Calculated properties

## SrMgPdGe2 (I-4m2), Cd at the Pd position (Cd_Pd), 1 in every 5 substituted
r²SCAN results
ΔE_sub: 0.59 eV

## Y2Fe2Ga (P2/m)
optB86b-vdW results
density of states within about 0.4 eV of the Fermi energy: 0.976 states/eV per atom

## Al2GeTe(110) slab (I-42d), thickness t = 19.0 Å
MS-PBEl results
remark: doubtful: it includes the strain energy of another functional's geometry
surface energy γ: 0.63 J/m^2

## Co2Pd6Ni(001) slab (Fmmm), thickness t = 11.4 Å
HSE06 results
remark: doubtful: it includes the strain energy of another functional's geometry
surface energy γ: 1.43 J/m^2

## Fe2PdNi(100) slab (I4/mmm), thickness t = 3.6 Å
HSEsol results
density of states within about 0.2 eV of the Fermi energy: 0.346 states/eV per atom
spin polarization near the Fermi level: -21.66 %
maximum local spin moment: 3.405 μB

## B3NPAs (Cm), neutral B antisite on the As site (B_As), supercell of 24 atoms
WC results
density of states within about 0.4 eV of the Fermi energy: 0.100 states/eV per atom

## YSc2CuAl3Ge2(010) slab (Amm2), thickness t = 11.8 Å
PET-MAD-S 1.6 (machine-learned potential) results
surface energy γ: 1.30 J/m^2

## BaMgS2O8 (R-3)
r2SCAN+D3(BJ) results
calculated largest gap near EF: 7.117 eV
calculated E_LUMO − E_HOMO: 7.117 eV

## LiYMo3O8 (P3m1), S at the O position (S_O) (next to 1 Li), 1 in every 24 substituted
PBEsol results
density of states within about 0.4 eV of the Fermi energy: 0.007 states/eV per atom

## La2Pt3GaSi4 (P-4m2), neutral Si monovacancy (V_Si) (site 2 of 3), supercell of 30 atoms
HISS results
density of states within about 0.4 eV of the Fermi energy: 0.290 states/eV per atom

## NaLiRu2O6 (C2)
PBEsol results
density of states within about 0.4 eV of the Fermi energy: 0.470 states/eV per atom

## In5GaSe4S2 (P3m1), neutral S vacancy (site 2 of 2), 36-atom cell
r2SCAN+D3(BJ) results
average outward breathing displacement of the defect's nearest neighbours: -0.324 Å
largest displacement magnitude among host-lattice atoms: 0.324 Å

## Y2ZnO4 (C2/m), Cd at the Zn position (Cd_Zn), 1 in every 4 substituted
HSE06 results
a: 13.45 Å
lattice parameter b: 3.539 Å
c-axis lattice parameter: 9.834 Å
mean distance between the dopant and its 2 nearest neighbours: 2.006 Å
change in average atomic volume: 1.154 %

## PtN2 (Pa-3)
TASK results
calculated E_gap: 1.63 eV

## VZn7 (Fm-3m)
r2SCAN-L results
density of states within about 0.4 eV of the Fermi energy: 0.406 states/eV per atom

## LaBi2Sb2 (Cmcm)
r²SCAN results
remark: doubtful: it includes the strain energy of another functional's geometry
formation energy from the elements: -0.48 eV atom⁻¹

## MnFeAu4Ag12 (P-1)
HISS results
calculated E_gap: 0.00 eV

## CsPb2Cl5 (Immm), neutral Cl vacancy (4-fold site), 32-atom cell
PBEsol+D3 results
calculated largest gap near EF: 2.185 eV
calculated E_LUMO − E_HOMO: 0.403 eV
experiment: CsPb2Cl5 (I4/mcm): optical gap 4.27 eV (from a direct Tauc plot, at an unstated temperature, by optical absorption, on a thin single-crystal plate)

## Zr6SiSb2(10-10) slab (P-62m), thickness t = 6.5 Å
vdW-DF2 results
density of states within about 0.2 eV of the Fermi energy: 1.093 states/eV per atom

## RbBeF3 (P212121), neutral F monovacancy (V_F) (site 1 of 3), 40-atom simulation cell, with respect to the elemental phases
PBEsol results
defect formation enthalpy ΔHf: 6.90 eV

## BaCu2Se2 (Pnma), (001) surface, 21.3 Å film
PBEsol results
calculated minimum direct energy gap: 0.647 eV
experiment: bulk BaCu2Se2 (Pnma): band gap 1.8 eV (powder, 295 K, diffuse reflectance)

## ordered CdS0.75Te0.25 (P-4m2), neutral Te monovacancy (V_Te), supercell of 32 atoms
PBEsol results
calculated largest gap near EF: 0.776 eV
calculated E_LUMO − E_HOMO: 0.776 eV

## Ga4Al3P2As5 (P1), Ge substituting for P (next to 2 Al and 2 Ga), 1 in 4
MS0 results
calculated largest gap near EF: 1.588 eV
calculated E_LUMO − E_HOMO: 0.000 eV

## Pb4SnS4Se (C2/m)
r²SCAN results
calculated largest gap near EF: 0.404 eV
calculated E_LUMO − E_HOMO: 0.404 eV

## TaCo2 (Cmcm)
PBEsol results
density of states within about 0.4 eV of the Fermi energy: 1.419 states/eV per atom
maximum local spin moment: 0.000 μB

## SrB4O7 (Pmn21), Ge at the B position (Ge_B) (site 2 of 2), 1 in every 16 substituted
AM05 results
M_tot per cell: 1 μB
maximum local spin moment: 0.321 μB

## MgHfCuZn (F-43m), neutral Zn-on-Mg antisite, 32-atom cell, from the pure elements
mBEEF results
remark: doubtful: it includes the strain energy of another functional's geometry
defect formation enthalpy ΔHf: 0.21 eV

## Ga3AlN2P2 (P3m1), C at the N position (C_N) (next to 1 Al and 3 Ga), 1 in every 8 substituted
SevenNet-0+D3(BJ) (machine-learned potential) results
ΔE_sub: 1.49 eV

## gamma-GaSe
r2SCAN+rVV10 results
calculated largest gap near EF: 1.392 eV
calculated E_LUMO − E_HOMO: 1.392 eV
experiment: band gap 2.01 eV (295 K, photoluminescence peak)

## KLiPdCl6(11-20) slab (P312), thickness t = 9.4 Å
PBEsol results
surface energy γ: 0.37 J/m^2

## Ti4AuC2Sb(11-20) slab (P-6m2), thickness t = 6.2 Å
PBEsol results
work function φ: 3.76 eV

## NbFe4B2, (100)-oriented film, approximately 8 Å thick, indexed in the ordered unit cell, with Os on the outermost Fe sites
PBEsol results
mean nearest-neighbor separation: 2.065 Å
thickness t measured between outermost atomic centres: 7.095 Å
dNN between a substituted site and the rest of the film: 2.086 Å